GaAlSe3 in Cc | r²SCAN | calculated energy gap 1.99 eV
tetragonal double perovskite Ba2YTaO6 | HSE06 | calculated energy gap 5.11 eV [measured: Ba2YTaO6 (Fm-3m): band gap = 4.6 eV (powder, diffuse reflectance)]